Computed values

| compound | symmetry | case | functional | remark | result | observed |
|---|---|---|---|---|---|---|
| Ti2PdAu | Pmm2 | Ga_Au, 12.5% Ga | DFT (PBEsol) | - | lattice constant a 2.752 Å; lattice constant b 4.612 Å; lattice constant c 4.894 Å; mean distance from the doped site to its 12 nearest neighbours 2.781 Å; change in volume per atom -0.528 % | - |
| MgCu2-type SrAl2 | Fd-3m | - | DFT (PBE) | - | density of states within about 0.4 eV of the Fermi level 0.498 states/eV per atom | - |
| MgHgSeTe | R3m | - | WC | doubtful: it includes the strain energy of another functional's geometry | formation energy -0.62 eV per atom | - |
| Zn5S4Se | R3m | - | PET-OMat-S (machine-learned potential) | - | formation energy -0.79 eV per atom | - |
| CdCl2 | P-4m2 | sheet, 3 layers | r²SCAN+rVV10 | doubtful: the cell may not be fully relaxed | cleavage energy 0.23 J/m² | - |
| TiRuO4 | Cmmm | - | r2SCAN meta-GGA | - | volume 10.6 Å³ per atom | - |
| Fe4Pt5Ni7 | Cmm2 | - | vdW-DF-cx | - | density of states within about 0.4 eV of the Fermi level 0.936 states/eV per atom; spin polarisation near the Fermi level -48.00 %; largest spin moment on one atom 3.081 μB | - |
| Ca2CuGe | Amm2 | - | r2SCAN meta-GGA | - | density of states within about 0.4 eV of the Fermi level 0.519 states/eV per atom | - |
| Ni3AgZn4 | Cmmm | (010) surface, 6.0 Å film | DFT (PBEsol) | - | work function 4.56 eV | - |
| TaMoS2Se2 | P-6m2 | Fe substituting for Mo, under -3% of biaxial strain in the (0001) plane (on the ordered crystal's own axes), 1 in 4 | PBE+D3(BJ) | - | substitution energy 2.78 eV | - |
| AuLiGa | F-43m | Cu_Li, 25% Cu | MS2 | - | density of states within about 0.4 eV of the Fermi level 0.402 states/eV per atom | - |
| ordered PtS0.5Se1.5 | P3m1 | V_Se× (site 2 of 3), 24-atom cell | PBE+D3(BJ) | - | density of states within about 0.4 eV of the Fermi level 0.271 states/eV per atom | - |
| orthorhombic GeS | - | sheet, 2 layers | vdW-DF | - | ionization potential 5.11 eV | GeS (orthorhombic (GeS-type, Pnma)): ionisation energy = 5.7 eV (photoemission) |
| NaZnSb | P4/nmm | (100) surface plane, 8.8 Å film | DFT (PBEsol) | - | ionization potential 3.41 eV | - |
| Cu3Ti-type Cu3Sn | - | - | DFT (PBEsol) | - | density of states within about 0.2 eV of the Fermi level 0.269 states/eV per atom | - |
| Zr2SnPtS8 | C2/m | sheet, 2 layers | DFT-LDA | doubtful | mean electron effective mass 0.59 electron masses | - |
| Hf3ZrCN | Amm2 | (010) surface plane, 3.8 Å film | DFT (PBEsol) | - | surface energy 2.31 J/m² | - |
| h-GaTe | - | sheet, 3 layers | DFT-LDA | - | electron affinity 4.35 eV | - |
| AgTiGe | - | (10-10) film, about 12 Å thick (on the ordered crystal's own axes), with Tl for the outermost Ag | WC | - | work function 3.42 eV | - |
| GeBi2Se2Te2 | R-3m | (10-11) surface, 10.7 Å film | PET-OMat-S (machine-learned potential) | - | surface energy 0.12 J/m² | - |
| Ni3Fe | Pmmn | (100) surface plane, 6.0 Å film | DFT (PBE) | - | work function 4.74 eV | - |
| Na3WMo2O6 | C2/m | - | DFT (PBE) | - | formation energy -1.60 eV per atom | - |
| Al2In2PAs2Sb | Pmm2 | - | DFT (PBE) | - | formation energy -0.28 eV per atom | - |
| Ag7Au5In2Sn2 | I-42m | - | r²SCAN+D3(BJ) | - | theoretical band gap 0.00 eV | - |